Calculated properties

CrPt5 (P4/mmm) / DFT-HSE06 / calculated VBM–CBM gap 0.0 eV
Ba2MgSeO6 (Fm-3m) / DFT-r2SCAN (remark: doubtful) / orientationally averaged effective hole mass (harmonic average) 1.414 m0
ilmenite-type NaNbO3 (R-3), (0001)-plane biaxial strain: -2% / DFT-r2SCAN / static k value 14 [expt.: unstrained NaNbO3 (Pbcm): static permittivity = 600 (single crystal)]
RbKZn2Sb2 (P-3m1) / WC / orientationally averaged effective hole mass (harmonic average) 0.087 m0
Ga2Al2PN3 (Pmm2) / r2SCAN+D3(BJ)-ATM / V/N 13 Å³/atom
Na2WO2F4 (C2/m) / DFT-PBEsol (remark: doubtful) / orientationally averaged effective hole mass (harmonic average) 2.738 m0
WRu2Pd (P4/mmm) / DFT-PBEsol / V/N 14 Å³/atom
FeO (P4_2/mmc), lattice fixed to that of CuO / DFT-r2SCAN / DOS within ~0.2 eV of E_F 0.394 states/eV per atom / mean Fermi velocity ⟨v_F⟩ 2.383 10⁵ m/s / spin polarisation in the vicinity of the Fermi level -81.56 % / max. atomic spin moment m_s 3.526 μ_B [expt.: FeO (Fm-3m): ordered moment = 4.03 μB (for Fe, for the composition Fe₀.₉₉O, at 8 K, by neutron diffraction, on a powder)]
SnZn4Se5 (I-4) / r2SCAN+SOC / V/N 25 Å³/atom
FeAl2Si (P63/mmc) / DFT-PBEsol / formation energy -0.4 eV atom⁻¹
Hf5Hg (P4/mmm) / DFT-PBEsol / V/N 21 Å³/atom
Ca6ZrSe8 (Fm-3m), at 4 GPa / DFT-HSE06 / V/N 25 Å³/atom